Computed values

We ran HSE06 + spin-orbit coupling on GaP0.3125Sb0.6875/In0.375Ga0.625As on InP(110) and found that its barrier height for electrons going from GaP0.3125Sb0.6875 to In0.375Ga0.625As is -0.778 eV and its calculated band gap E_g of GaP0.3125Sb0.6875 is 0.924 eV.
When FeTa2S6 (space group Cm) is calculated with r2SCAN + spin-orbit coupling (remark: The undoped crystal's own electrons and holes change the coefficient by 10 μV/K or more up to 10¹⁸ per cm³ at 900 K, and the second set's often at heavier doping and lower temperature too. Those values hang on the gap, and on giving electrons and holes the same relaxation time. r2SCAN usually makes a gap too narrow. HSE06 gives these bands a gap of 1.79 eV), the intrinsic Seebeck coefficient at 600 K is 10 μV K⁻¹.
We ran r2SCAN+rVV10 on the Sb(0001)/α-cristobalite-type SiO2(001) interface (remark: this method failed a lab check: a work of adhesion's change between two substrates) and found that its work of separation is 0.15 J/m^2, its work of adhesion (capped at twice the metal surface energy) is 0.15 J/m^2 and its equilibrium wetting angle θ_eq is 120 deg.
When V5Ge3 (space group I4/mcm) is calculated with r2SCAN0, the formation energy is -0.69 eV per atom. In the lab, it shows a formation enthalpy of -331.8 kJ/mol (tetragonal, 298 K).
When terbium incorporated on the barium sublattice (TbBa) in barium magnesium niobium oxide (Ba3MgNb2O9) (space group P-3m1) (site at 0 0 0, multiplicity 1, Wyckoff letter a) is calculated with r2SCAN with HSE06 band edges (remark: further charges may be stable; 4f levels left out), the charge-state transition level (+/0) under the CBM is 0.33 eV.
We ran r2SCAN + spin-orbit coupling on holes in ZrP2S6 (space group P42/m) and found that its maximum power factor per unit relaxation time (PF/τ) at 900 K is 36 ×10¹⁰ W/(m K² s).
When skutterudite rhodium triantimonide is calculated with revTPSS, the unit-cell edge length a is 9.258 Å. As measured, it has a = 9.23 Å (CoAs3 type).
When molybdenum-aluminum glass (72 at.% Mo and 28 at.% Al) is calculated with r²SCAN (remark: a learned potential made the glass; the density missed its lab check), the modulus of elasticity in tension is 150.271 GPa.
When K2Cu3RhF12 (space group C2) is calculated with r2SCAN shifted to the HSE06 gap, the α at 589 nm (direct transitions only) is 31 per μm.
When hole carriers in CsTh2(PO4)3 (space group C2/c) is calculated with r2SCAN + spin-orbit coupling, the Seebeck coefficient at 300 K and a carrier concentration of 1e+21 cm⁻³ is 103 μV K⁻¹.
When Rb2N2F (space group C2/m) is calculated with r²SCAN, the formation energy relative to the convex hull is 27 meV per atom.
When Rb2KHg3F12 (space group P-1) is calculated with HSE06, the highest Hg on-site moment magnitude within atom-centered spheres is 0.36 μB and the highest F on-site moment magnitude within atom-centered spheres is 0.18 μB.
When Fm-3m PbTe(100) on Fd-3m ZnAl2S4(100) is calculated with r2SCAN+rVV10, the work of separation is 0.54 J/m^2, the smallest cross-interface atomic separation is 2.51 Å and the interface dipole potential is -0.35 eV.
We ran r²SCAN on the Mössbauer signal from 197Au nuclei in MnPdAuZn (space group I-4m2) and found that its Au quadrupole splitting is 0.24 mm/s, its principal component of the electric field gradient at the gold site is 2.31 ×10²¹ V/m² and its quadrupole asymmetry parameter for gold is 0.08.
When RaFeTeO6 (space group P312) is calculated with r2SCAN + spin-orbit coupling, the local orbital moment on Fe with [1 0 0.69] as the spin quantisation axis is 0.000 μB and the local orbital moment on Fe with [−0.91 0 1] as the spin quantisation axis is 0.014 μB.
When the Mössbauer signal from 197Au nuclei in Ca3NiAu (space group C2/m) is calculated with r²SCAN, the Au quadrupole splitting is -1.50 mm/s, the principal component of the electric field gradient at the gold site is -13.7 ×10²¹ V/m² and the quadrupole asymmetry parameter for gold is 0.45.
We ran r2SCAN + spin-orbit coupling on Sr2ZnRhO6 (space group I4/m) and found that its Rh orbital magnetic moment (spin quantization axis along c) is 0.010 μB and its μ_orb of Rh (spins ∥ [110]) is 0.013 μB.
When antimony-tellurium glass (24 at.% Sb and 76 at.% Te) is calculated with r²SCAN, the ε_s is 35.903.
When Pd2In3 (space group P-3m1) is calculated with MS2, the formation energy is -0.54 eV per atom. In the lab, it shows a formation enthalpy of -285 kJ/mol (at 300 K, by direct drop calorimetry).
When IrCuAg (space group P4/nmm) is calculated with r²SCAN, the principal component of the electric field gradient at the iridium site is -2.81 ×10²¹ V/m², the quadrupole asymmetry parameter for iridium is 0.00, the Ir NQCC (absolute value) is 55.5 MHz and the highest-frequency Ir NQR line is 27.8 MHz.
When Ti3Fe8Si (space group R3m) is calculated with r2SCAN + spin-orbit coupling, the magnetocrystalline anisotropy coefficient is -0.074 MJ/m³.
When La2RhAgAu (space group P2_1/m) is calculated with r²SCAN, the Au NQCC (absolute value) is 284 MHz and the highest-frequency Au NQR line is 151 MHz.
When KNdTe2 (space group R-3m) is calculated with r2SCAN + spin-orbit coupling, the intrinsic Seebeck coefficient at 600 K is -54 μV K⁻¹.
When BaHgPa2O7 (space group I-4m2) is calculated with r²SCAN, the Hg NQCC (absolute value) is 317 MHz, the highest-frequency Hg NQR line is 158 MHz, the principal component of the electric field gradient at the protactinium site is -3.53 ×10²¹ V/m² and the quadrupole asymmetry parameter for protactinium is 0.12.
We ran r²SCAN on Mo2Ni5Pt2 (space group C2/m) and found that its principal component of the electric field gradient at the platinum site is 9.03 ×10²¹ V/m² and its quadrupole asymmetry parameter for platinum is 0.24.
When RbAgMnCl5 (space group C2/c) is calculated with r2SCAN+U+rVV10 shifted to the HSE06 gap, the α at 589 nm (direct transitions only) is 16 per μm.
When Cr4N (space group I4_1md) is calculated with r2SCAN + spin-orbit coupling, the magnetocrystalline anisotropy coefficient is 0.69 MJ/m³ and the magneto-crystalline anisotropy energy E_MCA is 0.065 meV per magnetic atom.
When Pt2Cu3Au3 (space group Immm) is calculated with r²SCAN, the principal component of the electric field gradient at the platinum site is 3.80 ×10²¹ V/m² and the quadrupole asymmetry parameter for platinum is 0.04.
We ran r2SCAN + spin-orbit coupling on ZrFeAs (space group Pnma) and found that its magnetocrystalline anisotropy coefficient is 0.29 MJ/m³ and its magneto-crystalline anisotropy energy E_MCA is 0.086 meV per magnetic atom.
When AuSnIrS3 (space group Cmcm) is calculated with r²SCAN, the principal component of the electric field gradient at the iridium site is -9.70 ×10²¹ V/m², the quadrupole asymmetry parameter for iridium is 0.96, the Ir NQCC (absolute value) is 191 MHz and the highest-frequency Ir NQR line is 109 MHz.
We ran r²SCAN on RhPd2Pt3 (space group P4/mmm) and found that its universal elastic anisotropy index is 0.73.
We ran HSE06 + spin-orbit coupling on hole carriers in MgSb2Te4 (space group R-3m) and found that its maximum power factor per unit relaxation time (PF/τ) at 300 K is 7.6 ×10¹⁰ W/(m K² s).